{"formula": "Ta3MoAs4", "sg": "C2", "xc": "DFT-LDA", "mean density of states in a window of roughly ±0.2 eV centred on E_F [states/eV per atom]": 0.464}
{"formula": "CuAl4InO8", "sg": "R3m", "case": "on the lattice of CuAl4GaO8", "xc": "HSE06 hybrid DFT", "mean NN distance [Å]": 1.849, "In-site bond length averaged over the 6 nearest neighbours [Å]": 2.078}
{"formula": "L12 Mn3Ge", "case": "+1.2% uniaxial strain along [001]", "measured": "unstrained Mn3Ge (Pm-3m): ordered moment 0.87 μB (powder, for Mn, saturation magnetisation per Mn)", "xc": "r²SCAN+SOC", "mean density of states in a window of roughly ±0.2 eV centred on E_F [states/eV per atom]": 0.631, "maximum site-projected spin moment [Bohr magnetons]": 3.199, "largest magnitude of the atomic orbital moment μ_L [Bohr magnetons]": 0.004}
{"formula": "Cr3N", "sg": "P6322", "case": "-4.5% biaxial strain in the (0001) plane, other dimensions held", "xc": "HSE06 hybrid DFT", "remark": "without LO-TO splitting", "ω_max(Γ) [1/cm]": 804}
{"formula": "ScTiN", "sg": "P-6m2", "xc": "HSE06 hybrid DFT", "remark": "without LO-TO splitting", "ω_max(Γ) [1/cm]": 636}
{"formula": "Ta2Sn", "sg": "I4/mmm", "xc": "PET-OMAD-S (machine-learned potential)", "K_0 [GPa]": 173}
{"formula": "AsNO", "sg": "Cc", "xc": "r2SCAN meta-GGA", "atomic volume [A^3/atom]": 15.0}
{"formula": "BaRuIrGe2", "sg": "F222", "xc": "HISS", "mean density of states in a window of roughly ±0.4 eV centred on E_F [states/eV per atom]": 0.279}
{"formula": "Pb2AsI", "sg": "R-3m", "xc": "DFT-LDA", "mean density of states in a window of roughly ±0.2 eV centred on E_F [states/eV per atom]": 0.075}
{"formula": "Sc3Se2S", "sg": "Immm", "case": "+2% uniaxial strain along [001]", "xc": "rSCAN", "computed bandgap [eV]": 0.00}
{"formula": "NaAgSe", "sg": "F-43m", "xc": "r2SCAN meta-GGA", "atomic volume [A^3/atom]": 22.9}
{"formula": "Y3IrPd2Al3", "sg": "P-62m", "xc": "DFT-LDA", "computed bandgap [eV]": 0.00}
{"formula": "MgZr2Zn", "sg": "P4mm", "xc": "MACE-MPA-0 (machine-learned potential)", "Hill-averaged shear modulus G_H [GPa]": 34.39, "Young's modulus (Voigt–Reuss–Hill average) [GPa]": 87.95, "stiffness matrix element C11 [GPa]": 119.0, "stiffness matrix element C12 [GPa]": 31.47, "stiffness matrix element C13 [GPa]": 52.22, "stiffness matrix element C33 [GPa]": 87.46}
{"formula": "LaZrCo2Si2", "sg": "P-3m1", "case": "-3% biaxial strain in the (0001) plane", "xc": "vdW-DF2", "atomic volume [A^3/atom]": 18.4}
{"formula": "Sc2AgZn", "sg": "Cmcm", "xc": "PET-OMat-S (machine-learned potential)", "min. optical phonon freq. at Γ (imag. as negative) [1/cm]": 44.76}
{"formula": "CaY2SbN", "sg": "P4/mmm", "xc": "SG4", "ΔE_f [eV atom⁻¹]": -1.09}
{"formula": "Mg2SiO4", "sg": "Fd-3m", "measured": "formation enthalpy -2127 kJ/mol (ringwoodite, 298 K)", "xc": "GGA-PBEsol", "ΔE_f [eV atom⁻¹]": -2.83}
{"formula": "LiC2O2", "sg": "C2/m", "case": "-1% biaxial strain in the (010) plane", "xc": "HSE06 hybrid DFT", "computed bandgap [eV]": 3.69}
{"formula": "Rb4STe", "sg": "R-3m", "xc": "GGA-PBEsol", "remark": "without LO-TO splitting", "ω_max(Γ) [1/cm]": 160}
{"formula": "LiBiTi2O6", "sg": "P4mm", "xc": "HSE06 hybrid DFT", "computed bandgap [eV]": 3.88}
{"formula": "Ti5Pd", "sg": "Cmmm", "xc": "MACE-MPA-0 (machine-learned potential)", "remark": "without LO-TO splitting", "ω_max(Γ) [1/cm]": 212}
{"formula": "RbCl", "sg": "R3m", "measured": "RbCl (Fm-3m): volume 35.63 Å³/atom (diffraction)", "xc": "r2SCAN meta-GGA", "atomic volume [A^3/atom]": 36.0}
{"formula": "V2NbMoSi4", "sg": "Pmm2", "xc": "GGA-PBEsol", "remark": "without LO-TO splitting", "ω_max(Γ) [1/cm]": 436}
{"formula": "Zn6InSn", "sg": "P-6m2", "xc": "HSE06 hybrid DFT", "remark": "doubtful: it includes the strain energy of another functional's geometry", "ΔE_f [eV atom⁻¹]": 0.14}